First-principles data

crystal; symmetry; case; method; result; experiment
NiO₂F₂; P1̄, #2; uniaxial strain ε = -1.2% along [010]; HSE06 hybrid DFT; calculated electronic band gap 2.18 eV; -
LuZr₃N₄; Pm3̄m, #221; -; HSEsol; calculated electronic band gap 0.00 eV; -
2H-WSe2; P63/mmc; +1.5% biaxial strain in the (0001) plane; r²SCAN+rVV10; "lowest zone-centre optic mode frequency (negative when imaginary) 21.51 cm⁻¹; lattice thermal conductivity (κxx + κyy + κzz)/3 at 300 K 36.37 W/m·K; phonon thermal conductivity κph in the plane normal to c at 300 K 53.29 W/m·K; lattice thermal conductivity parallel to c (300 K) 2.530 W/m·K; average lattice thermal conductivity of the isotopically pure crystal at 300 K 38.89 W/m·K"; unstrained WSe2 (P63/mmc): thermal conductivity = 2.45 W/(m K) (along c, 295 K, time-domain thermoreflectance), thermal conductivity = 40 W/(m K) (in the basal plane, 295 K, time-domain thermoreflectance), thermal conductivity = 2 W/(m K) (along c, bulk)
TiVW; P4/nmm; -; AM05; volume per atom 14.9 Å3/atom; -